{"formula": "Cu2Ag2Co3", "sg": "Cm", "xc": "EAM (force field)", "remark": "without LO-TO splitting", "highest zone-center phonon [cm-1]": 261}
{"formula": "Nb4Mo2C3", "sg": "P3m1", "xc": "HSE06 hybrid DFT", "remark": "doubtful: it includes the strain energy of another functional's geometry", "formation energy [eV/atom]": -0.49}
{"formula": "InCuNi2", "sg": "Fm-3m", "xc": "DFT (PBEsol)", "remark": "doubtful: the cell is unstable against strain in DFT", "elastic constant C11 [GPa]": 149.3, "elastic constant C12 [GPa]": 172.4, "elastic constant C44 [GPa]": 97.20}
{"formula": "Cu2ZnSiTe3S", "sg": "Pc", "xc": "MACE-MPA-0 (machine-learned potential)", "remark": "without LO-TO splitting", "highest zone-center phonon [cm-1]": 379}
{"formula": "Y4Po3Te", "sg": "Pm-3m", "xc": "DFT (PBEsol)", "bulk modulus [GPa]": 62}
{"formula": "ZnPb3Te4", "sg": "R-3m", "xc": "TPSS", "calculated band gap [eV]": 0.00}
{"formula": "Ti3C", "sg": "Cmcm", "xc": "optB86b-vdW", "density of states within about 0.2 eV of the Fermi level [states/eV per atom]": 0.932}
{"formula": "PdMg2Ba", "sg": "Cmcm", "xc": "r2SCAN meta-GGA", "lattice constant a [Å]": 4.496, "lattice constant b [Å]": 11.87, "lattice constant c [Å]": 8.190, "density [g/cm³]": 4.443, "mean distance to the nearest neighbour [Å]": 2.891, "expt.": "a = 4.446, b = 11.747, c = 8.276 Å (single crystal, single-crystal X-ray diffraction, on the paper's own axes)"}
{"formula": "ordered Sr0.2Ca0.8Ag", "sg": "P4/mmm", "case": "(001) in-plane biaxial strain of +1%", "xc": "r2SCAN meta-GGA", "lattice constant a [Å]": 3.789, "lattice constant c [Å]": 18.33, "density [g/cm³]": 4.967, "mean distance to the nearest neighbour [Å]": 3.217, "shortest distance from Sr to its first shell of neighbours [Å]": 3.404, "longest distance from Sr to its first shell of neighbours [Å]": 3.792}
{"formula": "RuHf3", "sg": "Pm-3n", "xc": "r2SCAN meta-GGA", "calculated band gap [eV]": 0.00}
{"formula": "ordered CdGeSb1.5P0.5", "sg": "C2", "xc": "r2SCAN meta-GGA", "remark": "doubtful: the gap is so narrow that the bands may be crossed or inverted", "calculated smallest direct gap [eV]": 0.059}
{"formula": "TiMnAgS4", "sg": "Imma", "xc": "r²SCAN+rVV10", "magnetic moment [μB/atom]": 0.00}